Calculated properties

ordered Ga0.875Al0.125P0.25As0.75 (space group R3, No. 146), (0001)-plane biaxial strain: -1.2% by DFT (PBEsol) -> volume 20 Å³ per atom
YScGaN3 (space group C2/m, No. 12) by DFT (PBE) -> volume 12 Å³ per atom
ordered Mg0.5Zn0.5SiN2 (space group Pc, No. 7), (001)-plane biaxial strain: +1% by PET-MAD-S 1.6+D3(BJ) (machine-learned potential) -> volume 10 Å³ per atom
InAlO3 (space group R3c), +3% biaxial strain in the (11-20) plane by PBE+D3 -> volume 11 Å³ per atom
Nd3FeO6 (space group Cmc21, No. 36) by PBE+U -> volume 15 Å³ per atom
ordered In0.5Al0.5As0.5Sb0.5 (space group Pm, No. 6), +2.25% strain applied along the [100] axis by PBE+D3 -> volume 30 Å³ per atom
MgZnAsF (space group P3m1) by SevenNet-0 (machine-learned potential) -> volume 22 Å³ per atom
MnCo4Ni11Al4 (space group P4/mmm, No. 123) by DFT (PBE) -> volume 11 Å³ per atom
Li5TaO5 (space group C2/m, No. 12) by rVV10 -> volume 10 Å³ per atom
ordered Al0.5Ga0.5P (space group Pmmn, No. 59) by GFN1-xTB (tight binding) -> volume 18 Å³ per atom
ordered Mg0.5Zn0.5SnO3 (space group R3, No. 146) by DFT (PBE) -> volume 12 Å³ per atom
K2NiF4-type Sr2RuO4, (001)-plane biaxial strain: -1.6% by DFT (PBE) -> volume 14 Å³ per atom; vs experiment: unstrained Sr2RuO4 (I4/mmm): volume 13.60 Å³/atom (diffraction)
NiRhAsBi (space group P3m1, No. 156) by PET-OMat-S (machine-learned potential) -> volume 18 Å³ per atom
ordered Sn0.25Si0.25Ge0.5 (space group R3m, No. 160), (10-10)-plane biaxial strain: -0.5% by PET-OMat-S (machine-learned potential) -> volume 26 Å³ per atom
rock-salt PbTe (space group Fm-3m), -1.5% uniaxial strain along [111] by DFT (PBE) -> volume 35 Å³ per atom; vs experiment: unstrained PbTe (Fm-3m): volume 33.73 Å³/atom (diffraction)
ordered Ba0.5Ca0.5TiO3 (space group P4/mmm, No. 123), +1.6% strain applied along the [110] axis by rigid-ion Morse (force field) -> volume 12 Å³ per atom
ordered W0.5Mo0.5O3 (space group P4/mmm, No. 123) by DFT-LDA -> volume 14 Å³ per atom
stannite Cu2ZnSnSe4 by PET-MAD-S 1.6 (machine-learned potential) -> volume 23 Å³ per atom; vs experiment: volume 22.93 Å³/atom (diffraction)
AlBN2 (space group P-6m2, No. 187) by PBEsol+D3(BJ) -> volume 12 Å³ per atom
MnPO4 (space group Cmcm, No. 63) by SevenNet-0 (machine-learned potential) -> volume 11 Å³ per atom
α-NaVO3 (space group C2/c, No. 15), (001)-plane biaxial strain: +2% by PET-MAD-S 1.6 (machine-learned potential) -> volume 14 Å³ per atom; vs experiment: unstrained NaVO3 (Cc): volume 13.74 Å³/atom (diffraction)
Sr4Cl5F3 (space group P-43m, No. 215) by PET-MAD-S 1.6 (machine-learned potential) -> volume 24 Å³ per atom
MgSc (space group R-3m, No. 166) by DFT (PBEsol) -> volume 23 Å³ per atom
Ca2Ge (space group Fm-3m, No. 225), (001)-plane biaxial strain: +1.5% by PET-OMat-S (machine-learned potential) -> volume 32 Å³ per atom; vs experiment: unstrained Ca2Ge (P63mc): volume 31.39 Å³/atom (diffraction)
ordered Mg0.4Cd0.2Zn0.4Te (space group Imm2, No. 44) by r2SCAN meta-GGA -> volume 32 Å³ per atom
ordered W0.5Mo0.5 (space group Amm2, No. 38), -1.5% strain applied along the [010] axis by EAM (force field) -> volume 16 Å³ per atom
AlSb (space group R-3m), at 2 GPa by PET-OMAD-S (machine-learned potential) -> volume 22 Å³ per atom; vs experiment: AlSb (F-43m) at ambient pressure: volume 28.86 Å³/atom (diffraction)
Ni3CuAl4 (space group R-3m, No. 166), (0001)-plane biaxial strain: +2% by SevenNet-l3i5 (machine-learned potential) -> volume 13 Å³ per atom
alpha-SnO (space group P4/nmm, No. 129), (001)-plane biaxial strain: +2% by r2SCAN+rVV10 -> volume 18 Å³ per atom; vs experiment: unstrained SnO (P4/nmm): volume 18.13 Å³/atom (296 K, diffraction)
PbSrTi2O6 (space group P4mm, No. 99), +3% strain applied along the [110] axis by DFT (PBEsol) -> volume 12 Å³ per atom
Ga5AlPAs5 (space group P3m1, No. 156), +0.5% strain applied along the [1-100] axis by DFT (PBE) -> volume 23 Å³ per atom
Fe3PdN (space group Pm-3m, No. 221), (001)-plane biaxial strain: +3% by DFT (PBEsol) -> volume 11 Å³ per atom